Computed values

compound & space group & theory & volume [Å³ per atom] & experiment \\
\hline
BaO & P4/nmm & HSE06 & 21.0 & - \\
Br$_3$SbZn$_3$ & Pmm2 & r2SCAN+rVV10 & 28.8 & - \\
CuHfKSe$_4$Zn & Ama2 & r2SCAN+rVV10 & 27.0 & - \\
α-Hg2MoO4 & C2/c & r2SCAN+D4 & 16.2 & - \\
AsPtS & P2$_1$3 & r2SCAN & 17.9 & - \\
AsClSe & P2$_1$/c & HSE06+D3 & 24.8 & - \\
Ca$_7$O$_{24}$Ti$_8$Zn & R3 & r2SCAN & 11.2 & - \\
Pt$_2$Se$_3$Tl & R$\bar{3}$m & r2SCAN+rVV10 & 23.8 & - \\
Hg$_2$O$_4$W & I222 & r2SCAN+D4 & 18.3 & - \\
CuDyMg & P$\bar{6}$2m & r2SCAN & 21.0 & - \\
AlAs$_4$Ge$_2$Li & I$\bar{4}$ & r2SCAN+rVV10 & 22.5 & - \\
Cs2BeSiS4 & C2 & r2SCAN+rVV10 & 27.9 & - \\
K$_2$P$_2$Pt & Cmcm & r2SCAN & 26.4 & - \\
Ag$_2$BaS$_2$ & P$\bar{3}$m1 & r2SCAN+rVV10 & 23.6 & volume 23.97 Å³/atom (diffraction) \\
Cl$_4$CuGa & P$\bar{4}$2c & HSE06+D3 & 23.9 & volume 24.90 Å³/atom (288 K, diffraction) \\
AgBr$_2$Cs & Cmcm & optB86b-vdW & 33.2 & volume 33.86 Å³/atom (diffraction) \\